At the HSE06 level, Bi substituting for Hf in HfTi4N5 (I4/mmm) (1 in 5) shows a mean density of states in a window of roughly ±0.4 eV centred on EF of 0.322 states/eV per atom.
According to PBEsol, TiTaW2 (F-43m) has an enthalpy of formation of 0.0 eV per atom.
According to optB88-vdW, titanium-site hafnium (Hf_Ti) in TiRhCu2 (I4/mmm, #139) (1 of 9 replaced) has a mean density of states in a window of roughly ±0.4 eV centred on EF of 0.411 states/eV per atom.
According to HSE06, the (010) surface of CaLaCuTe3 (P21/m) (4.3 Å film) has a theoretical minimum direct band gap of 2.616 eV.
According to PBEsol, Y3GaSe2 (Immm, #71) has a lowest Γ-point phonon frequency excluding acoustic modes (imaginary reported as negative) of 87.96 cm^-1.
According to PBEsol, platinum-site iron (Fe_Pt) in TaPt (Pmma, #51) (1 of 16 replaced) has a mean density of states in a window of roughly ±0.4 eV centred on EF of 0.769 states/eV per atom.
At the LDA level, Y2RhSn (P2_1/m, #11) (remark: doubtful: it includes the strain energy of another functional's geometry) shows an enthalpy of formation of -0.8 eV per atom.
At the PBEsol level, HfTaNb4N6 (P-6m2, #187) shows a c33 of 658.6 GPa, a c44 of 191.1 GPa and a Poisson's ratio (Voigt–Reuss–Hill average) of 0.246.
According to r2SCAN, the neutral copper vacancy (V_Cu) in LaCu4P3 (P4/mmm, #123) (simulation box of 32 atoms) has a mean outward displacement of first-shell atoms from the defect site of -0.029 Å and a largest host-atom relaxation distance of 0.072 Å.
According to r2SCAN, a PdNiTe(010) slab (Pnma, #62) (slab thickness = 5.6 Å) has a vacuum work function of 4.7 eV.
At the r2SCAN level, the neutral silver vacancy (V_Ag) in CaAg4P2 (P4_2/mnm, #136) (28-atom supercell, referenced to the pure elements) shows a formation energy of 0.3 eV.
At the HSE06 level, a MgYAl(10-10) slab (P-62m, #189) (slab thickness = 19.0 Å) (remark: doubtful: it includes the strain energy of another functional's geometry) shows a surface energy per unit area of 1.5 J m⁻².
At the HSE06 level, gold-site silver (Ag_Au) in δ-AuSn (x_Ag = 4.17%) (remark: doubtful) shows a mean density of states in a window of roughly ±0.4 eV centred on EF of 0.374 states/eV per atom.
According to HSE06+D3(BJ), ZrNbTe4 (C2/m, #12) has a theoretical VBM–CBM gap of 0.0 eV.
According to HSE06, oxygen-site nitrogen (N_O) (next to 2 Mo) in MoO3 (molybdenum(VI) oxide) (Pnna, #52) (1 of 24 replaced) has a lattice constant a of 5.620 Å, a unit-cell parameter b of 7.257 Å, a c-axis length of 5.613 Å, a ⟨dNN⟩ (dopant site, 2-fold coordination) of 1.925 Å and a relative change in volume per atom of 1.114 %.
According to HSE06, Be substituting for Ru in hcp Ru (P63/mmc) (1 in 36) has a substitution energy E_sub of 0.5 eV.
According to HSE06, the (10-10) surface of Y4Ag2ZnAl (R-3m) (4.4 Å film) (remark: doubtful: it includes the strain energy of another functional's geometry) has a surface energy per unit area of 1.2 J m⁻².
At the r2SCAN level, a B3PAsSb(010) slab (Cm, #8) (slab thickness = 6.8 Å) shows a surface energy per unit area of 1.4 J m⁻².
According to LDA, mercury-site gallium (Ga_Hg) in KHgC2N2I (Cmcm, #63) (1 of 6 replaced) (remark: doubtful: it includes the strain energy of another functional's geometry) has a substitution energy E_sub of 0.4 eV.
According to LDA, Cd substituting for Si in stishovite (SiO2) (P42/mnm) (1 in 16) (remark: doubtful: it includes the strain energy of another functional's geometry) has a substitution energy E_sub of 10.9 eV.
At the HSE06 level, a Sr4IrAu(101) slab (P4/mmm, #123) (slab thickness = 16.9 Å) shows a theoretical VBM–CBM gap of 0.0 eV.
At the MACE-MPA-0+D3(BJ) (machine-learned potential) level, Cl substituting for S (site 1 of 2) in Pt2S2SeTe (P21/m) (1 in 8) shows a substitution energy E_sub of 0.3 eV.
According to RPA@r²SCAN, Hf4SiGe3 (Pm-3m, #221) has a mixing energy relative to HfSi and HfGe in the Fm-3m structure of -7.454 meV/atom.
According to PBEsol, a Mn3Fe4(100) slab (I4mm, #107) (slab thickness = 4.9 Å) (remark: doubtful) has a mean density of states in a window of roughly ±0.2 eV centred on EF of 1.321 states/eV per atom, a near-EF spin polarization of -3.21 % and a highest spin magnetic moment among all atomic sites of 2.802 Bohr magnetons.
At the PBEsol level, Ba2AuP (Fm-3m, #225) shows a c44 of 22.00 GPa, a Poisson's ratio (Voigt–Reuss–Hill average) of 0.260, an aggregate compressional wave velocity VP of 3.267 km s⁻¹, a polycrystalline shear wave velocity of 1.859 km s⁻¹ and a Debye temperature from elastic constants of 200.4 K.
According to r2SCAN, Bi2Sb2Te3 (R-3m) has a lattice constant a of 4.392 Å, a c-axis length of 43.26 Å, a mass density of 7.198 g/cm³, a ⟨dNN⟩ of 3.057 Å and a minimum distance between any two atoms of 3.031 Å.
At the BEEF-vdW level, the neutral antimony vacancy (V_Sb) in Sr2PtNSb (P4/mmm, #123) (simulation box of 30 atoms) shows a mean density of states in a window of roughly ±0.4 eV centred on EF of 0.306 states/eV per atom.
According to r2SCAN, BeZn3Te2S2 (Cmm2, #35) has an aggregate compressional wave velocity VP of 4.745 km s⁻¹, a polycrystalline shear wave velocity of 2.638 km s⁻¹ and a Debye temperature from elastic constants of 311.1 K.
At the r²SCAN+rVV10 level, Ta3Ni4 (I4/mmm, #139) (remark: doubtful: it includes the strain energy of another functional's geometry) shows an enthalpy of formation of -0.3 eV per atom.
At the r2SCAN level, BaAuO2 (P6_3/mmc, #194) shows a mean density of states in a window of roughly ±0.4 eV centred on EF of 1.118 states/eV per atom.
At the SCAN+rVV10 level, a MoCu(101) slab (P4/mmm, #123) (slab thickness = 8.7 Å) shows a mean density of states in a window of roughly ±0.2 eV centred on EF of 0.709 states/eV per atom.
Experimentally, CuWO4 (P-1) has an ordered moment of 0.67 μB (for Cu). At the r2SCAN level, triclinic copper tungstate (P-1, #2) (remark: not the ground state) shows a highest spin magnetic moment among all atomic sites of 0.705 Bohr magnetons.